Calculated properties

- monoclinic Tl5Bi (C2/m): r²SCAN+rVV10 magnetic moment 0.0 μB per atom
- monoclinic IrVO5 (C2/c): r²SCANh theoretical smallest direct gap 1.02 eV, crystal density 5.88 g/cm^3, formation energy with respect to competing phases 83 meV per atom
- hexagonal Ta2Cr3Si (P63/mmc): DFT-r2SCAN bulk modulus B 256 GPa
- monoclinic Hf2Sb3Te (Cm): r²SCAN+rVV10, with independent particles extinction coefficient k of the film at 248 nm 2.83, n_film(248 nm) 2.33
- CuAl5S8 thiospinel: DFT-r2SCAN volume 18 Å³ per atom
- C15 ZrFe2: DFT-r2SCAN magnetic moment 1.2 μB per atom [lab value: saturation moment per atom = 1.07 μB (C15, 4.2 K)]
- (10-10)-oriented HP-LaPdSn surface: DFT-r2SCAN vacuum work function 2.7 eV
- rock-salt ZrC (Fm-3m): DFT-r2SCAN λ_ep⟨(ħω)²⟩ with the r²SCAN functional 470 meV², ω_log (r2SCAN) 41.0 meV
- monoclinic MgHg2Te3 (Cc): Boltzmann equation in r²SCAN ratio of maximum to minimum directional lattice thermal conductivity at 300 K from the Boltzmann transport equation with the r2SCAN functional 1.35, lowest directional κ_L at 300 K (r2SCAN) 0.463 W/mK, average frequency-normalised phonon linewidth at 300 K (Boltzmann transport, r2SCAN) 6.91 %, directionally averaged lattice thermal conductivity κ_L at 300 K from the r2SCAN phonon BTE 0.55 W/mK
- monoclinic Cs2SiSe2S (C2/m): r²SCAN+rVV10 volume 35 Å³ per atom
- orthorhombic Li5PSe4Cl2 (Amm2): rev-vdW-DF2 crystal density 3.06 g/cm^3, formation energy with respect to competing phases 22 meV per atom
- cubic Ca3Bi2Ge3O12 (Ia-3d), temperature: 300: DFT-PBEsol PBEsol phonon thermal conductivity in the c direction at 300 K from the Boltzmann transport equation 1.45 W/mK
- B4C (Cm): DFT-r2SCAN crystal density 2.54 g/cm^3, formation energy with respect to competing phases -41 meV per atom, E_coh per atom 6.58 eV atom⁻¹ [lab value: B12C3 (boron carbide type, R-3m): density = 2.52 g/cm³; B4C (R-3m): cohesive energy = 3020 kJ/mol]
- (20-1)-oriented monoclinic TlSeS surface (C2): r²SCAN+rVV10 E_surf 0.3 J/m2
- orthorhombic Ag2BiO3 (Pnn2): DFT-HSE06 theoretical smallest direct gap 1.86 eV, crystal density 8.56 g/cm^3, formation energy with respect to competing phases 14 meV per atom [lab value: band gap = 1.25 eV (orthorhombic Pnn2, ceramic, spectroscopic ellipsometry)]
- orthorhombic SrPtGe2 (Immm): DFT-r2SCAN crystal density 8.44 g/cm^3, formation energy with respect to competing phases 34 meV per atom, E_coh per atom 4.56 eV atom⁻¹, density of states at the Fermi level 0.34 per eV per atom
- MnP-type PtGe (Pnma), (210) surface: r²SCAN+rVV10 E_surf 1.4 J/m2
- tetragonal ordered ZnTe0.25Se0.5S0.25 (I-42m): DFT-HSE06 theoretical band gap 2.4 eV
- ilmenite-type zinc metagermanate: r²SCAN with independent particles and HSE06's gap V_d 48.4, spread of the absorption onset energy E_onset between polarisations 0.02 eV, ε_∞ (IPA) 3.66, theoretical maximum solar cell efficiency for a film 500 nm thick 0.0 %, abs. coeff. (589 nm) 0.00 per μm
- double perovskite Cs2NaMoCl6 (Fm-3m): DFT-HSE06 theoretical smallest direct gap 3.62 eV, crystal density 3.40 g/cm^3, formation energy with respect to competing phases -13 meV per atom
- trigonal Ti2Mn4Al3 (P-3m1): DFT-r2SCAN bulk modulus B 91 GPa
- tetragonal NbMn3Ni12 (P4/mmm): r²SCAN+DMFT at 600 K with a fixed double counting relative change in resistivity for a tenfold reduction in the assumed scattering rate 15 %, DMFT-calculated S²/ρ in the PM phase at 600 K 6.3 μW/(cm K²), κ_e(600 K) from paramagnetic DMFT 12.2 W/mK
- wurtzite MgSe (P63mc): DFT-HSE06 theoretical band gap 3.6 eV [lab value: MgSe (zincblende, F-43m): band gap = 4.0 eV]
- AgSnTe2 (P4/mmm), (211) surface: r²SCAN+rVV10 (remark: perhaps lowered by a distortion) E_surf 0.5 J/m2
- BiInS2 (P21/m): DFT-HSE06 theoretical band gap 0.2 eV
- orthorhombic CaCu2O3 (Pmmn): r²SCAN+U magnetic moment 0.0 μB per atom
- tetragonal RbHg2In4 (I4/mmm): r²SCAN+rVV10 crystal density 8.06 g/cm^3, formation energy with respect to competing phases 116 meV per atom, E_coh per atom 1.91 eV atom⁻¹, density of states at the Fermi level 0.49 per eV per atom
- L12 HoAl3: DFT-r2SCAN crystal density 5.44 g/cm^3, formation energy with respect to competing phases 7 meV per atom, density of states at the Fermi level 0.27 per eV per atom [lab value: density = 5.324 g/cm³ (cubic, X-ray density)]
- monoclinic SrSn2O3 (P21/c): r²SCAN+rVV10 E_form -2.0 eV atom⁻¹
- monoclinic Ag5BiO4 (P21/c): DFT-r2SCAN bulk modulus B 60 GPa
- hexagonal Co5Ir (P-62m): r²SCAN+DMFT at 600 K with a fixed double counting, paramagnetic, with an assumed rate for phonons DMFT resistivity at 600 K 42 μΩ cm
- CaPdSn2 (Cmcm), (130) surface: DFT-r2SCAN E_surf 0.7 J/m2